Computed values

DFT (PBEsol) predicts that a (001)-oriented surface of monoclinic Co3 Fe1 in C2/c (8.1 Å thin film) has a D(E) averaged from about 0.2 eV below to about 0.2 eV above E_F of 1.071 states/eV per atom, a spin polarization P close to the Fermi level of -64.80 % and a largest atomic spin magnetic moment of 2.712 Bohr magnetons.

DFT (PBEsol) gives a (001)-oriented surface of cubic Al1 N1 in Fm-3m (12.2 Å thin film) an avg. NN distance r_NN of 2.019 Å, a separation of the film's two opposite outermost atomic planes of 10.23 Å and a minimum nearest-neighbour distance of 2.003 Å.

rSCAN gives a nanosheet of Hf1 S2 Se2 Zr1 an EA of 5.33 eV.

DFT (PBE) predicts that the (010) surface of PdNiSi2 in Pmc21 (11.9 Å film) has a D(E) averaged from about 0.2 eV below to about 0.2 eV above E_F of 0.470 states/eV per atom.

PET-MAD-S 1.6 (machine-learned potential) predicts that a (110)-oriented surface of cubic In in Im-3m (16.2 Å thin film) has a surface energy per unit area of 0.34 J m-2. As measured, In (I4/mmm) has a mean surface energy of 0.63 J/m² (generally measured just below the melting point).

rigid-ion Morse (force field) gives a (110)-oriented surface of rutile SnO2 (10.2 Å thin film) a surface energy per unit area of 1.94 J m-2.

HSE06@PBE gives a neutral Se_Ga center in hexagonal Ga1 In1 Se2 in P-6m2 (supercell of 32 atoms) (remark: doubtful) a calculated largest spacing between adjacent energy levels near the Fermi level of 0.691 eV.

AM05 predicts that η-AuSn4 in Ccce has a D(E) averaged from about 0.4 eV below to about 0.4 eV above E_F of 0.393 states/eV per atom.

HSE06 hybrid DFT gives a (110)-oriented surface of zinc-blende InSb (13.8 Å thin film) a VBM depth below vacuum of 4.89 eV. As measured, it has an ionisation energy of 4.77 eV (single crystal, (110) face, photoelectric threshold).

r2SCAN meta-GGA gives a neutral F_i center in trigonal F6 K2 Ti1 in P-3m1 (supercell of 27 atoms) a calculated largest spacing between adjacent energy levels near the Fermi level of 3.952 eV and a calculated energy of the lowest unoccupied state relative to the highest occupied state of 1.050 eV.

optB88-vdW gives trigonal Ge3 Si2 Sn1 in P3m1 a D(E) averaged from about 0.4 eV below to about 0.4 eV above E_F of 0.083 states/eV per atom.

revPBE+D3(BJ) gives P substituting for Se (2-fold site) in Sb2Se3 in Pnma (1 in 24) (remark: doubtful: it includes the strain energy of another functional's geometry) a substitutional energy of 1.43 eV.

DFT-LDA gives monoclinic Nb2 S1 Se7 W2 in Pm (remark: doubtful) a D(E) averaged from about 0.4 eV below to about 0.4 eV above E_F of 0.377 states/eV per atom.

DFT-LDA predicts that a (110)-oriented surface of ZB GaAs (10.0 Å thin film) has a VBM depth below vacuum of 5.06 eV. Experiment gives the (110) surface of GaAs (F-43m) an ionisation energy of 5.47 eV ((110) face).

DFT (PBE) predicts that rhombohedral In1 N2 Sc1 in R-3m has an average volume per atom of 12.2 Å^3/atom.

DFT (PBE) predicts that a (10-10) film of SnCu (about 7 Å thick, with Ta for the outermost Sn) has a calculated bandgap of 0.00 eV.

DFT (PBEsol) predicts that monoclinic Ge1 Si1 W1 in C2/m has a unit-cell parameter a of 8.636 Å, a lattice parameter b of 3.256 Å, a cell length c of 6.530 Å, a density of 11.11 g/cc, an avg. NN distance r_NN of 2.612 Å and a β (conventional cell) of 112.2 deg.

DFT (PBE) predicts that a (111)-oriented surface of bcc Ta (8.5 Å thin film) has a D(E) averaged from about 0.2 eV below to about 0.2 eV above E_F of 1.252 states/eV per atom.

WC predicts that Re36SeN11 in R32 has a D(E) averaged from about 0.4 eV below to about 0.4 eV above E_F of 0.431 states/eV per atom.

DFT (PBEsol) predicts that a (010)-oriented surface of monoclinic As4 Ga1 In3 in Cm (10.6 Å thin film) has a VBM depth below vacuum of 4.88 eV.

TPSS gives a neutral He_i center in orthorhombic K2 O3 Zr1 in Pnma (supercell size: 24 atoms, reference: pure elements) (remark: doubtful: it includes the strain energy of another functional's geometry) a formation enthalpy of 0.74 eV.

PET-MAD-S 1.6+D3(BJ) (machine-learned potential) predicts that trigonal Cs1 F6 Rb1 Ti1 in P3m1 has a bulk elastic modulus of 32 GPa.

PBE+D3 gives rhombohedral Al2 Ga1 In1 O6 in R3 a m_e* of 0.30 m_0.

DFT (PBEsol) predicts that a (100)-oriented surface of monoclinic Mo5 W1 in C2/m (15.4 Å thin film) has a D(E) averaged from about 0.2 eV below to about 0.2 eV above E_F of 0.662 states/eV per atom.